Simulation summary

GeC (P63/mmc); HSE; calculated band gap 1.00 eV
marcasite FeTe₂(010) surface (Pnnm, #58), 12.3 Å slab; RPBE (remark: doubtful); calculated band gap 0.00 eV; vs observed: bulk FeTe2 (Pnnm): band gap 0.92 eV (thermal gap)
ordered Mg₀.₅Zn₀.₅S₀.₇₅Se₀.₂₅(11-20) surface (P3m1, #156), 7.9 Å slab; r²SCAN; calculated band gap 3.17 eV
GeHfN₈Si₄ (Pm, #6); GGA-PBEsol; calculated band gap 2.67 eV
CrO₄Ta(110) surface (I4₁md, #109), 7.0 Å slab; HSE; calculated band gap 3.59 eV; vs observed: bulk CrO4Ta (alloy, P42/mnm): band gap 2.82 eV (UV-vis diffuse reflectance)
ordered K₀.₇₅Rb₀.₂₅H (Pm-3m, #221); B3LYP; calculated band gap 4.67 eV
PtSe₄Sn (C2/m, #12), nanosheet, thickness 1 layer; DFT-LDA; calculated band gap 0.72 eV
BeCdSn2P4 (I-4), (100) surface, 8.5 Å film; r²SCAN; calculated band gap 1.07 eV
ordered Hf₀.₅Zr₀.₅O₂(100) surface (P2₁, #4), 15.1 Å slab; GGA-PBEsol; calculated band gap 3.49 eV
4H-SeZn(10-10) surface, 6.9 Å slab; HSE06@PBE; calculated band gap 2.60 eV; vs observed: bulk SeZn (phase not stated): band gap 2.7 eV (300 K, direct; zincblende and wurtzite not distinguished)
ordered W₀.₂₅Mo₀.₇₅O₃ (Cm, #8); GGA-PBE; calculated band gap 1.52 eV
PbSe₂Sn(100) surface (P4/nmm, #129), 6.5 Å slab; GGA-PBE; calculated band gap 0.52 eV
CsSnI2Br perovskite (P4/mmm); GGA-PBEsol (remark: doubtful: the gap is so narrow that the bands may be crossed or inverted); calculated band gap 0.09 eV; vs observed: CsSnI2Br (phase not stated): optical gap 1.37 eV (Tauc plot)
rhombohedral GeTe(11-20) surface, 16.9 Å slab; HSE06@PBE; calculated band gap 1.08 eV; vs observed: bulk GeTe (R3m): optical gap 0.5 eV
ferroelectric orthorhombic HfO₂(010) surface, 10.0 Å slab; HSEsol; calculated band gap 5.05 eV; vs observed: bulk HfO2 (phase not stated): band gap 5.8 eV (approximate)
Mg₂S₃Sn(010) surface (Immm, #71), 13.7 Å slab; HSE; calculated band gap 1.55 eV